DFT results

DFT (PBEsol) gives NaNO2 (space group Imm2) an isotropic shear modulus of 11.6 GPa, an isotropic Young's modulus of 30.3 GPa, an isotropic Poisson's ratio of 0.306, an elastic constant C11 of 30.7 GPa, an elastic constant C12 of 19.1 GPa and an elastic constant C13 of 11.2 GPa.

HSEsol predicts that hexagonal Ce$_{7}$Ni$_{3}$ (space group P6$_{3}$mc, no. 186) has a formation energy of -0.23 eV/atom.

vdW-DF-cx predicts that orthorhombic CsHoZnTe$_{3}$ (space group Cmcm, no. 63) has a formation energy of -1.10 eV/atom.

vdW-DF2 gives CsNO3 (space group P31) a calculated least direct gap of 3.24 eV.

r2SCAN+D4 predicts that LaTi2Al20 (space group Fd-3m) has a longitudinal speed of sound of 7.56 km/s, a transverse speed of sound of 4.61 km/s and a Debye temperature of 590 K.

RPBE gives cubic neodymium zirconium oxide (Nd$_{2}$Zr$_{2}$O$_{7}$) (space group Fd$\bar{3}$m, no. 227) a longitudinal speed of sound of 6.56 km/s, a transverse speed of sound of 3.70 km/s and a Debye temperature of 502 K. Experimentally, Nd2Zr2O7 (Fd-3m) has a Debye temperature of 514 K (pyrochlore, powder, calorimetric, heat capacity).

AM05 predicts that cubic Au$_{2}$HfAl (space group Fm$\bar{3}$m, no. 225) has a lattice constant a of 6.529 Å. Measurements on Au2HfAl (Fm-3m) find a = 6.55 Å (Cu2AlMn type, from two-phase alloy of this nominal composition, X-ray powder diffraction).

AM05 predicts that olivine lithium iron(II) phosphate has a lattice constant a of 10.259 Å, a lattice constant b of 5.980 Å and a lattice constant c of 4.701 Å. In the lab, it shows a = 10.336, b = 6.006, c = 4.693 Å (293 K, diffraction, on the paper's own axes).

rev-vdW-DF2 predicts that tetragonal barium molybdate(VI) (remark: without LO-TO splitting) has a highest zone-center phonon frequency of 878 cm-1. When BaMoO4 (I41/a) is measured, the highest zone-centre phonon is 892 cm⁻¹ (spontaneous Raman).

HSE06 hybrid DFT predicts that PbFeO(BO3) (space group Pnma) has a bulk modulus of 67 GPa.

PBE0 predicts that cubic dilithium oxide (Li$_{2}$O) (space group Fm$\bar{3}$m, no. 225) has an isotropic shear modulus of 75.2 GPa, an isotropic Young's modulus of 176 GPa, an isotropic Poisson's ratio of 0.168, an elastic constant C11 of 220 GPa, an elastic constant C12 of 22.4 GPa and an elastic constant C13 of 22.4 GPa. In experiments on it, the Young's modulus is 140 GPa (ceramic), the C11 is 202 GPa (300 K, inelastic neutron scattering) and the C12 is 25 GPa.

optB88-vdW gives Li2Pd3B (space group P4332) a lattice constant a of 6.814 Å. Experiment gives it a = 6.7 Å (polycrystal, electron diffraction).

BEEF-vdW, with its ensemble's spread predicts that D019 yttrium trialuminide has a formation energy of -0.44 eV/atom. Measurements on it find a formation enthalpy of -185.6 kJ/mol, or -0.4809 eV/atom (Calvet calorimetry).

HSE06 hybrid DFT gives TlAsSe2 (space group P21/c) (on the r2SCAN+rVV10 structure) (remark: it relaxed far from the starting structure) a calculated least direct gap of 1.47 eV.

BEEF-vdW predicts that titanium tin carbide MAX phase has a formation energy of -0.69 eV/atom.

DFT (PBE) predicts that orthorhombic indium monobromide (InBr) (space group Cmcm, no. 63) has a volume of 34.2 Å³/atom. In the lab, it shows a volume of 32.67 Å³/atom (diffraction).